Simulation summary

compound	symmetry	system	functional	remark	result	measured
Y4Co2InGa3	Cm	+3% uniaxial strain along [010]	DFT-PBEsol	-	density of states within about 0.2 eV of the Fermi energy 0.802 states/eV per atom; strain energy Es 1.602 meV atom⁻¹; σ (uniaxial, tension positive) 0.613 GPa	-
BiSnAu	F-43m	-	hybrid DFT (HSE06)	-	density of states within about 0.2 eV of the Fermi energy 0.244 states/eV per atom; average electron speed at the Fermi level 7.800 10⁵ m/s	-
SnPt2Pu2	P4/mbm	-	DFT-PBEsol	-	density of states within about 0.2 eV of the Fermi energy 2.957 states/eV per atom; near-EF spin polarization 86.96 %; maximum atom-resolved spin moment 4.684 μ_B	-
Li7Pt	Fm-3m	-	optB88-vdW	-	density of states within about 0.2 eV of the Fermi energy 0.355 states/eV per atom	-
AlCu3Pt4	I4/mmm	+1% biaxial strain in the (001) plane	DFT-PBEsol	-	density of states within about 0.2 eV of the Fermi energy 0.373 states/eV per atom; strain energy Es 0.808 meV atom⁻¹; mean in-plane stress (negative in compression) 0.871 GPa	-
FeCsSb	P4/nmm	-	TASK	-	density of states within about 0.2 eV of the Fermi energy 0.587 states/eV per atom; maximum atom-resolved spin moment 3.119 μ_B	-
Ga2Mn2Si	P-3m1	-3% biaxial strain in the (0001) plane, other dimensions held	DFT (r2SCAN)	-	density of states within about 0.2 eV of the Fermi energy 0.416 states/eV per atom; near-EF spin polarization -19.90 %; maximum atom-resolved spin moment 2.346 μ_B	-
NiPt	Pmmn	+1% uniaxial strain along [001]	DFT-PBEsol	-	density of states within about 0.2 eV of the Fermi energy 1.546 states/eV per atom; near-EF spin polarization -55.46 %; maximum atom-resolved spin moment 0.734 μ_B; magneto-crystalline anisotropy energy per atom (positive values indicate an easy axis) 0.591 meV atom⁻¹; magnetocrystalline anisotropy energy density (positive for an easy axis) 7.309 MJ/m³; orbital magnetic moment μL of the most magnetic species 0.023 μ_B	unstrained Ni0.5Pt0.5 (alloy, Fm-3m): ordered moment 0.28 μB (for Ni, magnetic diffuse neutron scattering)
Ba2NbO4	I4/mmm	-	DFT-PBEsol	-	density of states within about 0.2 eV of the Fermi energy 0.378 states/eV per atom; Voigt–Reuss–Hill shear modulus 54.37 GPa; Young's modulus (Voigt–Reuss–Hill average) 142.2 GPa; C11 231.9 GPa; C12 62.46 GPa; C13 79.85 GPa	-
A15 PtV3	Pm-3n	-	revTPSS	-	density of states within about 0.2 eV of the Fermi energy 1.440 states/eV per atom	-
In2AuIrMg4	P-6m2	-	vdW-DF3-opt1	-	density of states within about 0.2 eV of the Fermi energy 0.368 states/eV per atom	-
InMoHf2	P4/mmm	-	HSE12s	-	density of states within about 0.2 eV of the Fermi energy 0.393 states/eV per atom; average electron speed at the Fermi level 5.375 10⁵ m/s	-
ScBaB2O6	R-3	+2% uniaxial strain along [1-100]	SCAN	-	density of states within about 0.2 eV of the Fermi energy 0.490 states/eV per atom	-
Co2CrGe	Fm-3m	-4.5% biaxial strain in the (110) plane, other dimensions held	MS2	-	density of states within about 0.2 eV of the Fermi energy 0.360 states/eV per atom; average electron speed at the Fermi level 3.479 10⁵ m/s; near-EF spin polarization 99.99 %; maximum atom-resolved spin moment 1.975 μ_B; strain energy Es 93.97 meV atom⁻¹; mean in-plane stress (negative in compression) -32.40 GPa	-
eta-Sn4Au	Ccce	-	rSCAN	doubtful: the k-mesh, or the interpolation on it, may be too coarse	density of states within about 0.2 eV of the Fermi energy 0.398 states/eV per atom	-
Co4Fe4N	I4/mmm	+3.6% shear strain between [110] and [001]	DFT (r2SCAN)	-	density of states within about 0.2 eV of the Fermi energy 0.482 states/eV per atom; near-EF spin polarization -40.04 %; maximum atom-resolved spin moment 2.842 μ_B	-